First-principles data

MgAuZn2 in I4/mmm, No. 139 | DFT (r2SCAN) (remark: without LO-TO splitting) | highest zone-center phonon 265 cm⁻¹
MgPt2Zn3 in P6/mmm, No. 191 | DFT (r2SCAN) | volume 16.1 Å³ per atom
Pb4CGe3 in P-4m2, No. 115, ε_biax = -3% in the (001) plane | hybrid DFT (HSE06) (remark: without LO-TO splitting) | highest zone-center phonon 425 cm⁻¹
TiPd2Zn in I4/mmm, No. 139 | DFT (PBEsol) | formation energy -0.64 eV per atom
Sn2SSeTe2 in P3m1 | hybrid DFT (HSE06) | theoretical band gap 0.00 eV
FeCr2S4 in C2/m, No. 12, (001)-plane biaxial strain: -2.4%, cell clamped out of plane | DFT (PBEsol) (remark: without LO-TO splitting) | highest zone-center phonon 471 cm⁻¹; vs lab value: unstrained FeCr2S4 (cubic spinel, Fd-3m): highest zone-centre phonon = 380 cm⁻¹ (single crystal, FIR reflectivity)
V2Co3Ni in Cmmm, No. 65, at a pressure of 10 GPa | PET-OMat-S (machine-learned potential) | volume 10.8 Å³ per atom
CuAl2Se3I in Cm, No. 8 | DFT (PBEsol) | bulk modulus 42 GPa
ZrAl3-type Pd3In in I4/mmm, +2% uniaxial strain along [001] | DFT (r2SCAN) (remark: without LO-TO splitting) | highest zone-center phonon 197 cm⁻¹
LaLiSTe in R-3m, No. 166 | SevenNet-0 (machine-learned potential) | volume 27.7 Å³ per atom
Ti4CuZn in P4/mmm, No. 123 | DFT (r2SCAN) | phonon-limited resistivity at 300 K 57.1 μΩ cm
CaPtSiGe2 in I4mm | SCAN+rVV10 | density of states within about 0.2 eV of the Fermi level 0.297 states/eV per atom
BaAuGe3 in I4mm, No. 107 | DFT (LDA) | theoretical band gap 0.00 eV
Li2H6S3O in Cm, No. 8 | DFT (r2SCAN) (remark: doubtful: it includes the strain energy of another functional's geometry) | formation energy -0.66 eV per atom
BeS in R-3m | PBEsol+D3(BJ) | volume 14.6 Å³ per atom
Cd2Mg3ZnS6 in P1, No. 1 | DFT (PBEsol) | hole mass (harmonic mean over directions) 0.491 m_e | shear modulus (Hill average) 19.77 GPa | Young's modulus (Hill average) 53.59 GPa | highest zone-centre vibration of the computed cell 356.3 cm⁻¹ | energy of mixing from CdZn2S3 and CdMg2S3 in the Cc structure 3.676 meV/atom | Poisson's ratio (Hill average) 0.355
Ni2AlGe in P4/mmm, No. 123 | hybrid DFT (HSE06) | theoretical band gap 0.00 eV
Hf2InAlC in P4/mmm, No. 123 | DFT (PBEsol) | density of states within about 0.2 eV of the Fermi level 0.575 states/eV per atom | shear modulus (Hill average) 40.93 GPa | Young's modulus (Hill average) 112.2 GPa | elastic constant C11 262.5 GPa | elastic constant C12 107.5 GPa | elastic constant C13 85.99 GPa
Hf3Ru6In2Ga in Immm, No. 71 | DFT (r2SCAN) | mean distance from Ga to its 8 nearest neighbours 2.707 Å
Ru5GeSi4 in P4/mmm | DFT (PBEsol) | volume 12.5 Å³ per atom
CaAg2SiS4 in I222, No. 23 | DFT (PBEsol) (remark: doubtful) | mean electronic relative permittivity 7.314 | long-wavelength refractive index (mean over directions) 2.704
TaRhRu2 in I-4m2 | DFT (PBEsol) | density 14.09 g/cm³ | mean distance to the nearest neighbour 2.724 Å | lattice constant a 3.860 Å | lattice constant c 7.689 Å | mean distance from the Ru site to its 12 nearest neighbours 2.726 Å
Mg2SeTe in P3m1, No. 156 | WC | formation energy -1.03 eV per atom
SnSiSe4 in I-4 | DD-r2SCANH | theoretical smallest direct gap 3.008 eV
ZnBr2 in P4_2/nmc, No. 137 | HSE06+D3(BJ) | theoretical band gap 4.28 eV
ZrFeRhGa in F-43m, No. 216, ε_biax = +0.75% in the (001) plane | MACE-MPA-0 (machine-learned potential) | energy relative to the unstrained cell 1.008 meV/atom | mean in-plane stress, positive in tension 1.435 GPa
NaLuSe2 in R-3m, No. 166 | v2-sregTM | theoretical band gap 1.98 eV
Pt2NiAl3 in R3m, No. 160, ε_biax = -0.5% in the (11-20) plane | hybrid DFT (HSE06) | volume 16.4 Å³ per atom
CuInSb in P4/nmm, No. 129, at the lattice parameters of AuInSb | hybrid DFT (HSE06) | density of states within about 0.2 eV of the Fermi level 0.493 states/eV per atom
In6AlN6Sb in R3m, No. 160 | DFT (PBEsol) | lowest optical phonon at the zone centre (negative if imaginary) 13.04 cm⁻¹
Cd5Se3Te2 in R3m | DFT (r2SCAN) | volume 31.3 Å³ per atom
Ba2AgAuP2 in P-6m2, No. 187 | DFT (PBEsol) | elastic constant C33 82.88 GPa | elastic constant C44 33.33 GPa | Poisson's ratio (Hill average) 0.259 | longitudinal speed of sound in a polycrystal 3.954 km/s | transverse speed of sound in a polycrystal 2.257 km/s | elastic Debye temperature 255.7 K